DFT results

| crystal | symmetry | case | method | remark | result | lab value |
|---|---|---|---|---|---|---|
| InLuO₃ | No. 148 | - | DFT (r2SCAN) | - | shear modulus G 69 GPa; Young modulus 182 GPa | - |
| CdInPTe | R3m | temperature: 300 | Boltzmann equation in PET-MAD, on a structure that the potential relaxed and DFT didn't | - | orientationally averaged κph at T = 300 K from the BTE with MLIP force constants 8.22 W/mK; lattice contribution to the thermal conductivity at 300 K, maximum over all directions (Boltzmann transport, machine-learnt potential) 8.89 W/mK; LTC in the most thermally resistive direction at 300 K from the phonon Boltzmann equation with MLIP force constants 6.87 W/mK; lattice thermal conductivity anisotropy ratio κ_max/κ_min at 300 K (BTE, machine-learned potential) 1.29; average isotopically pure lattice thermal conductivity at 300 K (BTE, machine-learning potential) 8.37 W/mK; MLIP-predicted mean relative line width of the phonon modes at 300 K from the Peierls-Boltzmann equation 1.08 % | - |
| CoUC₂ | No. 129 | - | DFT (r2SCAN) | - | calculated band-gap energy 0.00 eV | - |
| Ni₂Si | No. 62 | - | DFT (r2SCAN) | - | width of the spectral range with hyperbolic behavior 0.00 eV; CIE 1976 a,b chroma 5; CIE L* 77; CIELAB red–green component 1; b* component in CIE L*a*b* color space 5; lowest of the three principal plasma energies 4.24 eV | - |
| NiPdB₂O₆ | No. 148 | temperature: 300 | r2SCAN+U | without scattering by spins | r2SCAN+U Boltzmann-transport lattice thermal conductivity κl along the highest-κ direction at 300 K 32.63 W/mK; average lattice thermal conductivity of the isotopically pure crystal at 300 K (BTE, r2SCAN+U) 29.60 W/mK; a-axis lattice thermal conductivity κ_lat at 300 K (r2SCAN+U, phonon BTE) 32.63 W/mK; r2SCAN+U phonon thermal conductivity in the b direction at 300 K from the Boltzmann transport equation 32.63 W/mK; r²SCAN+U Boltzmann transport lattice thermal conductivity κ_lat along [001] at 300 K 20.72 W/mK | - |
| TiGaAcSrO₆ | No. 216 | - | DFT (r2SCAN) | - | enthalpy of formation -3.21 eV per atom | - |
| Nb₄C₃O₂ | No. 12 | - | anisotropic Eliashberg theory in r2SCAN | - | superconducting transition temperature from anisotropic Eliashberg theory with the r2SCAN functional 4.5 K | - |
| Zr₂MgO₅ | No. 63 | - | DD-RSH-CAM with spin-orbit coupling | - | calculated DD-RSH-CAM minimum direct gap minus fundamental gap 0.14 eV | - |
| OsTa₃ | No. 223 | - | DFT (r2SCAN) | - | atomic volume 17.0 Å3/atom | - |
| Pt12Ga3Sb | P4/mmm | (113) surface | DFT (r2SCAN) | - | surface formation energy 1.56 J/m^2 | - |
| rutile-type ZnF₂ | - | - | DFT (r2SCAN) | - | mass density 4.94 g/cm³; E_compound − E_competing phases -2561 meV per atom; cohesive energy Ec 3.64 eV per atom | density = 4.84 g/cm³ (tetragonal), cohesive energy = 3.63 eV per atom (heats of formation) |
| CsTaS3 | P63/mmc | (30-31) surface | r2SCAN+rVV10 | - | surface formation energy 0.24 J/m^2 | - |
| VCu₂Te₂ | No. 166 | - | r2SCAN+rVV10 | - | shear modulus G 34 GPa; Young modulus 89 GPa | - |
| Ta₃ScS₆ | No. 182 | - | hybrid DFT (HSE06) | - | calculated Eg (direct) 1.08 eV; mass density 6.97 g/cm³; E_compound − E_competing phases -53 meV per atom | - |
| TaMg₃O₂N₂ | No. 123 | - | DFT (r2SCAN) | - | bulk modulus 217 GPa | - |
| beta-NaFeO2-type CdGeN₂ | - | - | DFT (r2SCAN) | - | r2SCAN electronic dielectric constant 6.13 | - |
| BiRbCs₂Te₃ | No. 198 | - | r2SCAN+rVV10 | - | lattice contribution to the thermal conductivity along a at 300 K (Boltzmann transport, r2SCAN functional) 0.22 W/mK; lattice thermal conductivity along the b axis at 300 K (BTE, r2SCAN) 0.22 W/mK; lattice thermal conductivity κL in the c direction at 300 K from the phonon BTE with the r2SCAN functional 0.22 W/mK; cutoff MFP giving half of the total lattice thermal conductivity at 300 K by the BTE with the r2SCAN meta-GGA 9.7 nm; r2SCAN-BTE orientationally averaged lattice thermal conductivity at 300 K in the isotopically pure limit 0.22 W/mK; four-phonon scattering rate of heat-carrying phonons normalized to their total rate at 300 K (Boltzmann equation, r2SCAN functional) 9.0 % | - |
| FeWB | No. 62 | - | DFT (r2SCAN) | - | mass density 13.25 g/cm³; E_compound − E_competing phases 14 meV per atom; cohesive energy Ec 6.58 eV per atom; density of states at the Fermi energy 0.57 per eV per atom | - |
| InPbCaNaSe₄ | No. 15 | - | DFT (r2SCAN) | - | enthalpy of formation -1.20 eV per atom | - |
| CsTi3Te3 | P63/m | - | r2SCAN+rVV10, from the Fermi surface | - | directionally averaged Drude plasma energy 1.19 eV | - |
| Sr3Si4As | R-3m | - | r2SCAN+rVV10, for the best-conducting or the mean polarisation | above a zero of ε1 at 0.81 eV that is too damped to count | first plasmon energy Ep (best-conducting or mean polarisation) 13.74 eV | - |
| MgSnB₂O₆ | No. 148 | (101̄7) slab | DFT (r2SCAN) | - | surface formation energy 1.14 J/m^2 | - |
| ZnAl2SiN4 | Pmn21 | - | DD-r2SCANH with spin-orbit coupling | - | DD-r2SCANH minimum direct gap minus fundamental gap 0.14 eV | - |
| Nb₂TiO₇ | No. 1 | - | hybrid DFT (HSE06) | without LO-TO splitting | highest phonon wavenumber at q = 0 (without LO–TO splitting) 1073 cm^-1 | Nb2TiO7 (monoclinic Wadsley-Roth, C2/m): highest zone-centre phonon = 998.1 cm⁻¹ (powder, nanostructure, Raman spectroscopy) |
| Li5SrMgBi2Sb | R3m | - | HSE06+D3 | - | calculated Eg (direct) 1.71 eV; mass density 5.41 g/cm³ | - |
| Al₃CaNOF₁₂ | No. 160 | - | hybrid DFT (HSE06) | - | calculated Eg (direct) 3.93 eV | - |
| MoLiN₂ | No. 160 | - | DFT (r2SCAN) | - | atomic volume 9.6 Å3/atom | - |
| VGaO₄ | No. 2 | - | r2SCAN+U | - | bulk modulus 104 GPa | - |
| Pd4S | P-421c | spin-orbit: if heavy | phonons alone in r2SCAN, at 300 K | - | phonon contribution to the electrical resistivity at 300 K at the r2SCAN level, with any spin-orbit coupling (SOC) correction included 60.68 μΩ cm; electron mean free path λ at 300 K (r2SCAN, with any SOC correction) 3.7 nm | - |
| Hf2TeO6 | P-31m | - | r2SCAN+rVV10 | - | atomic volume 12.8 Å3/atom | - |
| RuFe₃S₈ | No. 10 | - | DD-r2SCANH with spin-orbit coupling | - | DD-r2SCANH minimum direct gap minus fundamental gap 0.45 eV | - |
| Sc₂Mn₅S₈ | No. 139 | (310) slab | DFT (r2SCAN) | - | surface formation energy 0.57 J/m^2 | - |